Calculated properties

1. VB₂ (R3̄m), under uniaxial strain of +0.8% in the [0001] direction: HSE06 theoretical band gap 0.0 eV; vs expt.: unstrained VB2 (P6/mmm): band gap 0 eV (a metal, no gap)
2. AgPdSn (Cm), fixed AgInSn cell: HSE06 density of electronic states g(E) within roughly 0.2 eV on either side of the Fermi level 0.408 states/eV per atom, avg. Fermi velocity v_F 6.837 10⁵ m/s
3. Rb2Zn2OSe2 (C2/m): r2SCAN+D4 ⟨ε_∞⟩ 4.361, polarization-averaged long-wavelength refractive index 2.088
4. In2SSe2 (I41md): LDA cell volume per atom 32 Å³/atom
5. Mg₃BN₃ (P4/mmm), under uniaxial strain of +1.2% in the [001] direction: r2SCAN cell volume per atom 11 Å³/atom; vs expt.: unstrained Mg3BN3 (P63/mmc): volume 12.46 Å³/atom (diffraction)
6. Ti (P6/mmm), under uniaxial strain of +1.5% in the [0001] direction: r2SCAN cell volume per atom 17 Å³/atom; vs expt.: unstrained Ti (P63/mmc): volume 17.64 Å³/atom (diffraction)
7. AgCuCdSiSe₄ (I4̄), under uniaxial strain of +3.6% in the [110] direction: SevenNet-0 (machine-learned potential) cell volume per atom 25 Å³/atom
8. CaAuP (P6₃/mmc): BEEF-vdW E_form -0.9 eV/atom
9. Mg2SSe (P-4m2): LDA cell volume per atom 23 Å³/atom
10. LuAlB2O6 (R-3): HSE06 theoretical band gap 7.8 eV
11. GaSb2O4Br (P4/mmm): PBEsol static relative permittivity 33
12. Cs₂CdS₂ (Ibam), (010) plane strained biaxially by +0.8%: LDA total energy per atom referenced to zero strain 0.616 meV atom⁻¹, average in-plane stress (tensile positive) 0.381 GPa
13. Y2AsPSe8 (C2): r2SCAN+D3(BJ) (remark: doubtful) ⟨ε_∞⟩ 9.163, polarization-averaged long-wavelength refractive index 3.027
14. Ag₂ZnSiS₄ (Pmn2₁): HSE06 theoretical band gap 2.6 eV; vs expt.: Ag2ZnSiS4 (Pc): optical gap 3.28 eV
15. BaSrCdB2O6 (Cm): LDA cell volume per atom 12 Å³/atom
16. VTe₂ (P6̄m2), ε_biax = +2% in the (0001) plane, all other strains zero: optB88-vdW+U theoretical band gap 0.0 eV
17. Ag₂AlAsS₄ (P1), (001) plane strained biaxially by +2.4%: PBEsol frequency of the lowest Γ-point optical mode (negative values denote imaginary frequencies) 33.90 cm^-1
18. Rh (P6₃/mmc): r2SCAN (remark: without LO-TO splitting) top zone-centre optical mode 246 cm^-1
19. Ga2AsSb (Pmm2): r2SCAN frequency of the lowest Γ-point optical mode (negative values denote imaginary frequencies) 49.14 cm^-1, orientation-averaged phonon thermal conductivity at 300 K 18.81 W/(m·K), direction-averaged lattice contribution to the thermal conductivity at 300 K with every element isotopically pure 19.16 W/(m·K)
20. K₂InF₅ (P4/mmm): optB88-vdW electron band mass 0.66 m₀
21. InAl₂PAs₂ (P3m1): r2SCAN0 theoretical band gap 2.4 eV
22. Cu₂AlInSeSTe₂ (P1): PBEsol hole eff. mass (directional harmonic avg.) 0.179 m₀, Voigt–Reuss–Hill shear modulus 24.35 GPa, E_VRH 64.61 GPa, highest Γ-point phonon frequency of the simulation cell 374.0 cm^-1, mixing enthalpy with respect to C2 Cu₂Al₂SeSTe₂ and C2 Cu₂In₂SeSTe₂ 3.306 meV atom⁻¹, Hill-averaged Poisson ratio 0.327
23. LiScAuAl (F4̄3m): PBEsol frequency of the lowest Γ-point optical mode (negative values denote imaginary frequencies) 176.5 cm^-1, ⟨ε_∞⟩ 19.61, polarization-averaged long-wavelength refractive index 4.428, signed birefringence (n_ε − n_ω) 0.000
24. Ta₃W₂Co (P4/mmm): PBEsol elastic constant C33 402.7 GPa, elastic constant C44 66.72 GPa, Hill-averaged Poisson ratio 0.356, polycrystalline longitudinal sound velocity 4.597 km/s, transverse elastic wave velocity in the polycrystal 2.173 km/s, Debye temperature from elastic wave velocities 290.7 K
25. AuIn₃As₂Te₂ (P4̄m2): r2SCAN (remark: without LO-TO splitting) top zone-centre optical mode 207 cm^-1
26. PdAuZn₁₀ (C2/m): HSE06 E_form -0.2 eV/atom
27. K₂HSI (P2₁/m): PBEsol cell volume per atom 30 Å³/atom
28. RbNa₂CuO₂ (I4mm): PBEsol Voigt–Reuss–Hill shear modulus 6.92 GPa, E_VRH 19.54 GPa, elastic constant C11 71.24 GPa, elastic constant C12 19.07 GPa, elastic constant C13 32.82 GPa
29. L12 Ag3Mg (Pm-3m): vdW-DF3-opt1 density of electronic states g(E) within roughly 0.2 eV on either side of the Fermi level 0.287 states/eV per atom
30. ZrGeO₄ (I4₁md): PBEsol hole eff. mass (directional harmonic avg.) 1.744 m₀
31. CsBi₂F₇ (Cmmm), under uniaxial strain of +1.5% in the [001] direction: DD-RSH-CAM theoretical direct band gap 7.121 eV
32. B2NP (P-4m2): r2SCAN+D3(BJ) electron band mass 0.32 m₀